HSE06@PBE predicts that Cs2SnI6 double perovskite (+0.5% biaxial strain in the (110) plane) has a calculated smallest direct gap of 0.971 eV. PW91 predicts that AlB2N3 (Cm) has a calculated smallest direct gap of 3.284 eV. In experiments on CaF2 (Fm-3m), the smallest direct gap is 12.1 eV (far-UV reflectance). HSEsol predicts that CaF2 (Fm-3m) has a calculated smallest direct gap of 9.640 eV. HSEsol gives monoclinic ordered Ga0.5Al0.5Sb0.375As0.625 (Pm) a calculated smallest direct gap of 0.891 eV. DFT-HSE06 gives orthorhombic In3P2As (Imm2) a calculated smallest direct gap of 0.856 eV. DFT-PBEsol gives rhombohedral Zr3Si3N8 (R3) (-4.5% biaxial strain in the (0001) plane) a calculated smallest direct gap of 2.639 eV. optB88-vdW predicts that trigonal ordered W0.5Mo0.5Se0.25Te1.75 (P3m1) (-3% biaxial strain in the (0001) plane) has a calculated smallest direct gap of 0.768 eV. DFT-r2SCAN predicts that monoclinic ordered SnS0.5Te0.25Se0.25 (Pm) has a calculated smallest direct gap of 0.909 eV. DFT-HSE06 predicts that a sheet of InB2N3 (+0.75% uniaxial strain in its plane, at right angles to a shortest lattice vector) has a calculated smallest direct gap of 4.368 eV. DFT-HSE06 predicts that a sheet of SnS has a calculated smallest direct gap of 3.329 eV. rSCAN predicts that tetragonal Pb2SnTiO6 (P4/mmm) has a calculated smallest direct gap of 2.159 eV. GW (G0W0@PBE) predicts that trigonal Ge2As2Te5 (P-3m1) (+1.5% uniaxial strain along [11-20]) (remark: doubtful: the k-points may have missed a band edge, or a crossing of bands) has a calculated smallest direct gap of 0.447 eV.